Calculations on substitutional Ta on the Nb site (Ta_Nb) in Cr3Nb2Si [No. 194] (Ta doping level: 25%) with rSCAN yield a density of states N(E) averaged over approximately EF ± 0.4 eV of 0.519 states/eV per atom.

With DFT-LDA, we obtain for a two-dimensional (2D) nanosheet of ordered MoS1.5Te0.5 [No. 10] (1L) (remark: doubtful) a valence band maximum below the vacuum level of 6.25 eV.

Calculations on substitutional Te on the Bi site (Te_Bi) in Bi2Se3O10 [No. 15] (1/4 substitution) with WC yield a calculated energy gap between occupied and unoccupied states of 0.675 eV.

Calculations on Bi2HgSn2 [No. 127] with HISS+SOC yield a calculated bandgap energy of 0.00 eV.

Calculations on GeBiSbTe4 [No. 8] with SCAN+rVV10 (remark: doubtful: it includes the strain energy of another functional's geometry) yield an excess enthalpy over a mechanical mixture of R3m GeSb2Te4 and R3m GeBi2Te4 of 1.228 meV per atom.

With EAM (force field), we obtain for Co4NiCu2 [R3m] a C44 of 54.87 GPa, a Poisson's ratio (Hill) of 0.318, a longitudinal wave velocity of the polycrystalline aggregate of 5.235 km s⁻¹, a S-wave velocity of the polycrystalline material of 2.705 km s⁻¹ and a Debye temperature (elastic) of 401.9 K.

Calculations on Ru substituting for Pt in Pt2Al3 [P-3m1] (1 in 18) with OFR2 yield a density of states N(E) averaged over approximately EF ± 0.4 eV of 0.220 states/eV per atom.

Calculations on a (110)-oriented SrHN surface [No. 107] (t_film = 10.6 Å) with rMGGAC yield an electron affinity (EA) of 0.85 eV.

Calculations on a two-dimensional (2D) nanosheet of Bi2Sb2S3Se3 [No. 26] (2-layer-thick film) with HSE06+D3(BJ) (remark: doubtful) yield an electron affinity (EA) of 4.28 eV.

Calculations on MgZn4O5 [Immm] with hybrid DFT (HSE06) yield a calculated bandgap energy of 3.13 eV. Experimentally, Mg0.2Zn0.8O (wurtzite, P63mc) has a band gap of 3.58 eV (film, 300 K, UV-Vis transmittance and reflectance).

With HISS, we obtain for substitutional Sn on the Mg site (Sn_Mg) in Ga7MgBa2 [No. 115] (1/4 substitution) a density of states N(E) averaged over approximately EF ± 0.4 eV of 0.212 states/eV per atom.

Calculations on Y4TeS4 [No. 2] with DFT (PBEsol) yield a density of states N(E) averaged over approximately EF ± 0.4 eV of 0.369 states/eV per atom.